First-principles data

Calculations on O4ScTa(010) surface (P-1, No. 2) (slab thickness = 15.3 Å) with MACE-MPA-0 (machine-learned potential) yield a surface energy of 1.6 J/m2.
Calculations on the (110) surface of WSiO4 (I41md) (4.3 Å film) with DFT (r2SCAN) yield a surface energy of 1.0 J/m2.
With PET-OMat-S (machine-learned potential), we obtain for a sheet of Bi3Sb3Se2STe6 (remark: doubtful: the cell and its end members may not have kept one structure) an energy of mixing from BiSbSeTe2 and BiSbSTe2 as such sheets of -0.198 meV/atom.
Calculations on substitutional C on the As site in AsNb2P (Imm2, No. 44) (on 1 of 9 sublattice sites) with DFT (PBE) yield a lattice constant a of 3.373 Å, a lattice constant b of 3.396 Å, a lattice constant c of 11.55 Å, a mean distance from the doped site to its 6 nearest neighbours of 2.425 Å and a change in volume per atom of -1.903 %.
Calculations on a 2D sheet of GaIn3SSe3 with PET-OMat-S (machine-learned potential) yield an energy of mixing from In3GaSe4 and In3GaS4 as such sheets of 0.297 meV/atom.
Calculations on AlIn3Sb4 (P-43m, No. 215) with DFT (PBEsol) yield an energy of mixing from InSb and AlSb in the F-43m structure of 5.639 meV/atom.
Calculations on the (100) surface of AlB2N2P (Imm2) (7.7 Å film) with PET-MAD-S 1.6 (machine-learned potential) yield a surface energy of 1.7 J/m2.
With DFT (PBEsol), we obtain for BFe(001) surface (Cmcm, No. 63) (slab thickness = 5.9 Å) a net moment of 0.7 μB/atom.
With Stillinger-Weber (force field), we obtain for Cd3Hg3S3SeTe2 (P31m, No. 157) a bulk modulus of 54 GPa.
Calculations on AlN3Sc2(110) surface (I4/mmm, No. 139) (slab thickness = 8.8 Å) with rev-vdW-DF2 yield a computed smallest direct gap of 0.752 eV.
Calculations on substitutional Ag on the Pt site in PdPtTe2 (P21/m, No. 11) (x_Ag = 12.5%) with DFT (PBEsol) yield a density of states within about 0.4 eV of the Fermi level of 0.478 states/eV per atom.
Calculations on CoMnSi(100) surface (Pnma, No. 62) (slab thickness = 5.6 Å) with DFT-LDA yield a net moment of 1.2 μB/atom.
Calculations on a 2D sheet of Cl6NaNb (P21/c, No. 14) (2-layer-thick film) with HSE06@PBE yield an electron affinity of 4.7 eV.
As measured, SeSn (orthorhombic GeS type, Pnma) has a band gap of 0.9 eV. Calculations on rock-salt SeSn (Fm-3m, No. 225) with HSEsol yield a computed band gap of 0.2 eV.
Calculations on Al4CoFe2Ni (P4/mmm, No. 123) with DFT (PBEsol) yield a density of states within about 0.4 eV of the Fermi level of 0.542 states/eV per atom.
With DFT (PBE), we obtain for CoCuNb2Sn2 (P3m1, No. 156) (remark: doubtful: it includes the strain energy of another functional's geometry) an energy of formation of 0.1 eV/atom.
With PET-OMat-S (machine-learned potential), we obtain for Ti2Mo2CN (Imm2) (remark: without LO-TO splitting) a top optical phonon of 652 cm-1.
Calculations on GeMg4Si(101) surface (P4/mmm, No. 123) (slab thickness = 7.2 Å) with DFT (PBE) yield an electron affinity of 2.8 eV.
With DFT (PBEsol), we obtain for the neutral Al vacancy (next to 6 Al and 6 Ti) in Al2C4Ta3Ti3 (P3m1, No. 156) (cell size N_atoms = 48) a density of states within about 0.4 eV of the Fermi level of 0.425 states/eV per atom.
Experimentally, bulk AlAs (cubic, F-43m) has a smallest direct gap of 2.95 eV. With DFT (PBEsol), we obtain for the (110) surface of zinc-blende AlAs (F-43m) (4.1 Å film) a computed smallest direct gap of 2.070 eV.
Calculations on substitutional Fe on the Ga site (site 1 of 4) in AlGa4InP6 (P3m1, No. 156) (on 1 of 12 sublattice sites) with DFT (r2SCAN) yield a net spin moment of the cell of 4.999 μB and a largest spin moment on one atom of 3.560 μB.
With DFT-LDA, we obtain for Al2BiLaO6(100) surface (I-42m, No. 121) (slab thickness = 5.4 Å) a computed smallest direct gap of 3.170 eV.
With HSE06@PBE, we obtain for a 2D sheet of Ga2SeTe (P63mc, No. 186) (2-layer-thick film) (remark: doubtful) an ionization energy of 5.8 eV.
With DFT-LDA, we obtain for substitutional Sb on the Se site (next to 2 Ga and 4 In) in GaInSe2 (P4/mmm, No. 123) (on 1 of 16 sublattice sites) a density of states within about 0.4 eV of the Fermi level of 0.368 states/eV per atom.